With DFT-PBEsol, we obtain for a freestanding sheet of TaNbS₂Se₂ a DOS within ~0.2 eV of E_F of 0.719 states/eV per atom.

With DFT (LDA), we obtain for YSc₂N₃ in P-3m1 (-1% biaxial strain in the (10-10) plane) a DOS within ~0.2 eV of E_F of 0.033 states/eV per atom.

With SevenNet-0+D3(BJ) (machine-learned potential), we obtain for wurtzite zinc sulphide (-2% uniaxial strain along [11-20]) an atomic volume of 19.4 A^3/atom. In experiments on unstrained ZnS (P63mc), the volume is 19.81 Å³/atom (diffraction).

Calculations on SiSn in F-43m (+2% uniaxial strain along [111], other dimensions held) with DFT-PBE (remark: doubtful: the gap is so narrow that the bands may be inverted) yield an average electron effective mass of 0.02 m_0.

With DFT-PBE, we obtain for Nb5Cu4Si4 in I4/m (-0.5% biaxial strain in the (001) plane) a DOS within ~0.4 eV of E_F of 0.345 states/eV per atom, an elastic strain energy of 0.777 meV atom⁻¹ and an average in-plane stress (tensile positive) of -1.569 GPa.

Calculations on EuMg2Sb2 in P-3m1 with WC (remark: doubtful) yield a DOS within ~0.2 eV of E_F of 0.339 states/eV per atom and a spin polarization near E_F of 89.35 %.

Calculations on InGaAs₂ in P3m1 (-3% biaxial strain in the (10-10) plane) with DFT-PBE yield a unit-cell parameter c of 6.738 Å, a ρ of 5.414 g/cm³, an average distance from each atom to its closest neighbor of 2.501 Å, a shortest In nearest-neighbour distance of 2.594 Å, a maximum distance from In to its first-shell neighbors of 2.626 Å and a relative change in the (10-10) interplanar spacing of 2.148 %.

With MACE-MPA-0+D3(BJ) (machine-learned potential), we obtain for Mo₂Se₃Te in P3m1 (-1.5% uniaxial strain along [11-20], other dimensions held) (remark: without LO-TO splitting) a highest optical phonon frequency at Γ of 333 cm⁻¹.